Compound & Space group & System & Theory & Remark & Result & observed \\
\hline
In$_{2}$ScGaO$_{6}$ & R3 & - & DFT-PBE & - & volume 12.1 A^3/atom & - \\
Sr$_{2}$TiMnO$_{6}$ & P4/mmm & - & RPBE & not the ground state; doubtful & electronic DOS in a window of about ±0.2 eV centered on the Fermi energy 0.144 states/eV per atom; degree of spin polarisation around E$_{F}$ 39.79 % & - \\
epsilon-NbN & - & - & revPBE & - & theoretical electronic band gap 0.00 eV & NbN (Fm-3m): band gap 0 eV (a metal, no gap) \\
GeO$_{2}$ & Fddd & - & DFT-PBEsol & - & average electron effective mass 0.40 mₑ & - \\
cubic BaSnO3 & Pm-3m & -1.5% uniaxial strain along [001] & PBE0@PBE & - & theoretical E$_{g}$ (direct) 3.257 eV & unstrained BaSnO3 (cubic perovskite, Pm-3m): smallest direct gap 3.57 eV (single crystal, 300 K, STEM-EELS) \\
Co$_{2}$PtNiSi$_{4}$ & Pm & - & GFN1-xTB (tight binding) & doubtful: it relaxed to a cell whose proportions differ from the given one's by over 8% & volume 13.4 A^3/atom & - \\
ordered W$_{0.5}$Mo$_{0.5}$S$_{2}$ & - & ultrathin sheet, +1.5% uniaxial strain in its plane, at right angles to a shortest lattice vector & GFN1-xTB (tight binding) & - & theoretical electronic band gap 1.57 eV & - \\
RbNiBiF$_{6}$ & Imma & - & PBE+U & - & maximum spin magnetic moment on a single atom 1.830 μ_B & - \\
Hg$_{2}$Zn$_{6}$S$_{7}$Se & P3m1 & - & mBJ & - & average electron effective mass 0.26 mₑ & - \\
Ba$_{3}$V$_{2}$O$_{7}$ & I4/mmm & - & DFT-PBE & - & Voigt–Reuss–Hill shear modulus 59.78 GPa; polycrystalline Young's modulus (Hill) 152.1 GPa; C11 189.7 GPa; C12 84.78 GPa; C13 71.18 GPa; C33 171.9 GPa & - \\
CuInAsCl & I2$_{1}$2$_{1}$2$_{1}$ & +2% biaxial strain in the (100) plane, other dimensions held & DFT-PBEsol & - & total energy per atom referenced to zero strain 4.397 meV atom⁻¹; average of the two in-plane principal stresses (tension taken as positive) 1.675 GPa & - \\
Ta$_{3}$NbSe$_{16}$I$_{2}$ & F222 & - & DFT-PBEsol & - & a 12.76 Å; lattice parameter b 13.31 Å; unit cell dimension c 13.38 Å; density 6.295 g/cm^3; mean nearest-neighbour (NN) spacing 2.523 Å; min. Ta–1NN distance 2.582 Å & - \\
CsYZr2O6 & P4/mmm & - & DFT-PBE & - & average electron effective mass 0.53 mₑ & - \\
α-NaS & P-62m & -1% uniaxial strain along [1-100] & PBE+D4 & - & directional harmonic mean hole mass ⟨1/m$_{h}$*⟩⁻¹ 1.062 mₑ & - \\
1T-SnSe$_{2}$ & - & - & r2SCAN+rVV10 & - & volume 26.4 A^3/atom & volume 25.64 Å³/atom (diffraction) \\
Mn2GaB2 & Cmmm & - & DFT (LDA) & doubtful: it includes the strain energy of another functional's geometry & formation energy from the elements -0.35 eV/atom & - \\